Computed values

monoclinic B5AlN3Sb3 [Pm, no. 6]; PET-OMAD-S (machine-learned potential); bulk modulus 76 GPa
monoclinic Hf2S2SeTe [Pm, no. 6], -1.5% uniaxial strain along [010], other dimensions held; PBEsol (remark: doubtful: the average over energy may be far from the value at the Fermi level itself, and can even change the other way); density of states within about 0.4 eV of the Fermi level 0.347 states/eV per atom
orthorhombic Sn2MgO5 [Cmcm, no. 63]; PBEsol; volume 13.0 Å³ per atom
trigonal AlInP2 [P3m1, no. 156], +2% biaxial strain in the (11-20) plane, other dimensions held; PBE0@PBE; theoretical band gap 2.68 eV [measured: In0.5Al0.5P (zincblende random alloy, F-43m): smallest direct gap = 2.6 eV (film, low-temperature optical absorption)]
WNbTe4, two-dimensional crystal, +1% uniaxial strain along a shortest lattice vector; PET-OMat-S (machine-learned potential); energy relative to the unstrained cell 0.603 meV/atom; uniaxial stress, positive in tension 0.513 N/m
ZrSSe, two-dimensional crystal; PBE; formation energy -1.47 eV per atom
MgZnAl4O8 [F-43m], +2.4% biaxial strain in the (001) plane; PET-OMAD-S (machine-learned potential); energy relative to the unstrained cell 8.291 meV/atom; mean in-plane stress, positive in tension 5.546 GPa
Cs2LiLaF6 [Fm-3m]; SCAN (remark: doubtful: it includes the strain energy of another functional's geometry); formation energy -3.58 eV per atom
β-ZnP2 [P21/c]; TASK; theoretical band gap 1.34 eV [measured: band gap = 1.6 eV (a direct gap, at an unstated temperature, from exciton absorption spectra)]
tetragonal Bi2OS2 [P4/nmm, no. 129]; r2SCAN+D3(BJ); theoretical band gap 1.05 eV [measured: optical gap = 0.99 eV (from a Tauc plot that assumes a direct transition, at an unstated temperature, by diffuse reflectance, on a powder)]
ilmenite-type ZnGeO3; PBEsol; density 6.229 g/cm³; mean distance to the nearest neighbour 1.903 Å; lattice constant a 4.984 Å; lattice constant c 13.83 Å [measured: a = 4.957, c = 13.86 Å (ilmenite type, high-pressure phase)]
orthorhombic Sn2InAg5 [Pmm2, no. 25], +1.6% biaxial strain in the (010) plane; PBE; density of states within about 0.2 eV of the Fermi level 0.315 states/eV per atom; energy relative to the unstrained cell 2.712 meV/atom; mean in-plane stress, positive in tension 1.281 GPa
hexagonal PbLa2 [P63/mmc, no. 194]; r²SCAN; volume 33.1 Å³ per atom
tetragonal Ti2La3N3O4 [I-4m2, no. 119], at 8 GPa; PBEsol; change in volume -3.848 %
W2SnMoSe4Te4 [Cm], +2% biaxial strain in the (100) plane, other dimensions held; PBE; density of states within about 0.4 eV of the Fermi level 0.252 states/eV per atom
monoclinic TaBiCa2O6 [P21/c, no. 14]; vdW-DF-C09; formation energy -2.72 eV per atom
pyrite-type ZnSe2 [Pa-3, no. 205]; PBEsol; bulk modulus 68 GPa
cubic CrKF3 [Pm-3m, no. 221]; PBEsol; lattice constant a 4.123 Å; density 3.508 g/cm³; mean distance to the nearest neighbour 2.232 Å
cubic perovskite TiMgO3; PBEsol; Poisson's ratio (Hill average) 0.297; longitudinal speed of sound in a polycrystal 9.352 km/s; transverse speed of sound in a polycrystal 5.026 km/s; elastic Debye temperature 750.3 K [measured: TiMgO3 (R-3): Debye temperature = 687 K (from elastic constants, from the density and sound velocities measured by Liebermann); TiMgO3 (ilmenite structure, R-3): longitudinal speed of sound = 8.38 km/s (polycrystal), transverse speed of sound = 4.49 km/s (polycrystal)]
rhombohedral Al3In2P5 [R3m, no. 160]; PET-OMat-S (machine-learned potential); formation energy -0.44 eV per atom
monoclinic GePb4C [Cm, no. 8]; PET-MAD-S 1.6 (machine-learned potential) (remark: without LO-TO splitting); highest zone-center phonon frequency 604 cm⁻¹
tetragonal NiK2F4 [I4/mmm, no. 139]; LDA; net magnetic moment 0.28 μB per atom
In3Ga3P4Sb2 [Cm]; PBE (remark: doubtful: it includes the strain energy of another functional's geometry); formation energy -0.20 eV per atom
tetragonal NbScO4 [P-4m2, no. 115], on the lattice of AlNbO4; WC (remark: doubtful); mean electron effective mass 0.63 electron masses
WMoO6 [Amm2], +1.5% uniaxial strain along [010]; PET-OMat-S (machine-learned potential); volume 14.5 Å³ per atom
tetragonal HgZnS2 [P4/mmm, no. 123]; PET-MAD-S 1.6 (machine-learned potential); bulk modulus 83 GPa
InSe, two-dimensional crystal; PBEsol; electron affinity 4.32 eV
orthorhombic TiHfSi2 [Cmmm, no. 65]; LAK (remark: doubtful); mean Fermi velocity 4.246 10⁵ m/s
orthorhombic AlRbO2 [Pna21, no. 33], -2% biaxial strain in the (001) plane; SevenNet-l3i5+D3(BJ) (machine-learned potential); volume 15.4 Å³ per atom [measured: unstrained AlRbO2 (Fd-3m): volume = 15.47 Å³/atom (diffraction)]
tetragonal CoMnLi2P2 [P-4m2, no. 115], +0.5% biaxial strain in the (001) plane; PBE+rVV10L; volume 13.4 Å³ per atom
rhombohedral ZnMgGe2O6 [R3, no. 146]; SevenNet-0 (machine-learned potential) (remark: without LO-TO splitting); highest zone-center phonon frequency 663 cm⁻¹
monoclinic AlSc2GaN4 [P2/m, no. 10]; PBEsol; theoretical band gap 1.06 eV